Task: estimate the DFT-LDA result for GaAl2As3 (space group Cmc21).
Answer: calculated band gap 1.23 eV

Task: estimate the DD-RSH-CAM result for RbGaF4 (space group P4/mmm).
Answer: calculated band gap 12.06 eV

Task: estimate the r2SCAN+D3(BJ) result for HfNBr (space group Pmmn, #59).
Answer: calculated band gap 2.52 eV

Q: What does MS-PBEl give for Sc2SnN (space group R-3m, #166)?
A: The calculated band gap is 0.00 eV.

Task: estimate the HSE06 hybrid DFT result for KNaCu2Te2 (space group P-3m1).
Answer: calculated band gap 1.66 eV

Task: estimate the N12-SX result for SnPtS2TeSe (space group C2/m).
Answer: calculated band gap 1.21 eV

Task: estimate the HSE06 hybrid DFT result for GaAlBAs3 (space group P3m1, #156) (external pressure of 7.5 GPa).
Answer: calculated band gap 1.31 eV

Q: What does HSE06 hybrid DFT give for CaCdSn (space group P63mc, #186) (keeping the SrCdSn lattice)?
A: The calculated band gap is 0.00 eV.

Q: What does rVV10 give for InGa5Se5S (space group Cm, #8) (external pressure of 1 GPa)?
A: The calculated band gap is 0.31 eV.

Q: What does DFT (PBEsol) give for AgBiOSe (space group P4/nmm, #129) (biaxially strained by +3% in the (110) plane)?
A: The calculated band gap is 0.35 eV.
In experiments on unstrained AgBiOSe (P4/nmm), the band gap is 0.96 eV (powder, optical characterization).

Task: estimate the HSE06 hybrid DFT result for KSnS3 (space group P-1, #2).
Answer: calculated band gap 2.48 eV

Task: estimate the HISS result for Sr4GeTeI2 (space group P2/m, #10) (-1.5% axial strain in the [100] direction).
Answer: calculated band gap 0.80 eV

Task: estimate the HISS result for AuZn2AlTe4 (space group I-42m) (on the lattice of AgZn2AlTe4).
Answer: calculated band gap 2.00 eV

Task: estimate the HSE06 hybrid DFT result for ordered Cd0.5Zn0.5Se0.5Te0.5 (space group I212121, #24).
Answer: calculated band gap 1.56 eV

Q: What does r2SCAN+SOC give for AgAl (space group Cmme, #67)?
A: The calculated band gap is 0.00 eV.

Q: What does M05-2X give for InNbO3 (space group P4mm, #99)?
A: The calculated band gap is 4.46 eV.

Q: What does DFT (PBEsol) give for CdGe2Sn3Se6 (space group C2/m, #12)?
A: The calculated band gap is 0.00 eV.

Task: estimate the TPSSh result for SiC2N4 (space group Pn-3m, #224).
Answer: calculated band gap 5.25 eV

Q: What does HISS give for La2Cu2Sn (space group Cmmm, #65)?
A: The calculated band gap is 0.00 eV.

Q: What does HSE06 hybrid DFT give for GaAl2BN4 (space group I-4) (at 8 GPa)?
A: The calculated band gap is 4.39 eV.

Q: What does BEEF-vdW give for CsKPdCl4 (space group Pmmm)?
A: The calculated band gap is 1.44 eV.

Task: estimate the DD-PBE0+SOC result for Rb4BeAs2 (space group R-3m).
Answer: calculated band gap 1.93 eV

Q: What does GW (G0W0@HSE06) give for Ba3Sr3SSe3Te2 (space group Cm)?
A: The calculated band gap is 3.01 eV.

Q: What does HSE06 hybrid DFT give for CdHgZn3S3Te2 (space group Cm)?
A: The calculated band gap is 1.16 eV.